Simulation summary

When orthorhombic KClO4 is calculated with DFT-HSE06, the formation energy is -0.63 eV/atom. Measurements on it find a formation enthalpy of -432 kJ/mol, or -0.746 eV/atom (powder, 298.15 K, bomb calorimetry of decomposition to KCl and O2).

When La2ZrS5 (space group Pnma, orthorhombic) is calculated with revPBE+D3, the lattice constant a is 11.255 Å, the lattice constant b is 8.177 Å and the lattice constant c is 7.286 Å. As measured, it has a = 11.478, b = 8.201, c = 7.38 Å (100 K, diffraction, on the paper's own axes).